Simulation summary

- hexagonal Li2O2: r2SCAN+rVV10 net magnetization 0.00 Bohr magnetons per atom
- Li6 Mn3 O16 Sn5 in P1: r2SCAN+U net magnetization 0.00 Bohr magnetons per atom
- Ba2 Cu3 Mn1 Sb4 in P-4m2: DFT-PBE net magnetization 0.38 Bohr magnetons per atom
- CuMn2O5(OH) in Pmn21: DFT-r2SCAN net magnetization 0.00 Bohr magnetons per atom
- Cd1 Mg1 S2 in P3m1: r2SCAN+rVV10 net magnetization 0.00 Bohr magnetons per atom
- Cs3 F1 Pt1 in R-3c: DFT-r2SCAN net magnetization 0.00 Bohr magnetons per atom
- Cl6 Ni1 Rb2 in Fm-3m: r2SCAN+rVV10 net magnetization 0.00 Bohr magnetons per atom
- B1 Co2 in P6222: DFT-r2SCAN net magnetization 0.90 Bohr magnetons per atom; vs experiment: B1 Co2 (Al2Cu type, I4/mcm): saturation moment per atom 0.507 μB (bulk magnetic measurements)
- Rb2NaFe3O6 in I212121: DFT-r2SCAN net magnetization 0.00 Bohr magnetons per atom
- S3 Sc2 in Fddd: DFT-r2SCAN net magnetization 0.00 Bohr magnetons per atom
- Cu1 K1 Pd1 Se5 in P21/m: r2SCAN+rVV10 net magnetization 0.00 Bohr magnetons per atom
- chalcopyrite CuInTe2: r2SCAN+rVV10 net magnetization 0.00 Bohr magnetons per atom
- Sr3GeO in Pnma: r2SCAN+rVV10 net magnetization 0.00 Bohr magnetons per atom
- C2 Mo1 Sc1 in P-6m2: DFT-r2SCAN net magnetization 0.00 Bohr magnetons per atom
- Li4CoO4 in Cmcm: r2SCAN+U net magnetization 0.00 Bohr magnetons per atom
- Cl1 H1 O1 in Cc: r2SCAN+D4 net magnetization 0.00 Bohr magnetons per atom
- La3 Te6 Y1 in R-3c: r2SCAN+D4 net magnetization 0.00 Bohr magnetons per atom
- Mg1 Mn1 O6 V4 in P3m1: r2SCAN+U net magnetization 0.00 Bohr magnetons per atom
- kieserite-type MgSeO4·H2O: DFT-r2SCAN net magnetization 0.00 Bohr magnetons per atom
- B3 Fe1 O6 in P63/m: r2SCAN+U net magnetization 0.00 Bohr magnetons per atom
- Cs1 Pa2 Rb1 Se6 in Amm2: DFT-r2SCAN net magnetization 0.00 Bohr magnetons per atom
- C4 Cu1 Rb3 in C2/m: DFT-HSE06 net magnetization 0.00 Bohr magnetons per atom
- Na1 O6 U1 V1 in P3: DFT-r2SCAN net magnetization 0.00 Bohr magnetons per atom
- K2ZnI4 in P21: r2SCAN+rVV10 net magnetization 0.00 Bohr magnetons per atom
- B1 Co1 Ta1 in P-62m: DFT-PBE net magnetization 0.00 Bohr magnetons per atom
- Co1 Fe1 O6 Sr2 in P4/mmm: DFT-r2SCAN net magnetization 0.63 Bohr magnetons per atom; vs experiment: SrFe0.5Co0.5O3 (alloy, Pm-3m): saturation moment per atom 0.604 μB
- Li2 O5 Si2 in Ccc2: DFT-PBE net magnetization 0.00 Bohr magnetons per atom
- Au4 Na1 Rb3 in I-4m2: DFT-r2SCAN net magnetization 0.00 Bohr magnetons per atom
- Ce1 Pt1 Si1 in P63/mmc: DFT-r2SCAN net magnetization 0.00 Bohr magnetons per atom
- Mn1 Na5 S4 in P-42m: DFT-r2SCAN net magnetization 0.40 Bohr magnetons per atom
- F6 N1 S2 Sb1 in C2/m: rev-vdW-DF2 net magnetization 0.00 Bohr magnetons per atom
- Au3 F13 K4 in C2/m: DFT-r2SCAN net magnetization 0.00 Bohr magnetons per atom